DFT results

Within r2SCAN, a sheet of InGe2SbS5 is found to have a hole mass (harmonic mean over directions) of 0.677 m_e.
hexagonal CuNi (P-6m2, #187) was studied in PBE (remark: doubtful), where its density of states within about 0.2 eV of the Fermi level equals 0.886 states/eV per atom.
Within MACE-MPA-0 (machine-learned potential), rhombohedral Sc2AlLaO6 (R32, #155) is found to have an elastic constant C44 of 37.99 GPa, a Poisson's ratio (Hill average) of 0.332, a longitudinal speed of sound in a polycrystal of 6.673 km/s, a transverse speed of sound in a polycrystal of 3.349 km/s and an elastic Debye temperature of 479.0 K.
orthorhombic indium monobromide (InBr) (Cmcm, #63) (at 1.5 GPa) was studied in HSE06@PBE, where its calculated band gap equals 1.1 eV. As measured, InBr (Cmcm) has a band gap of 2.13 eV (an indirect exciton gap, at 2 K, by wavelength-modulated absorption, on a single crystal).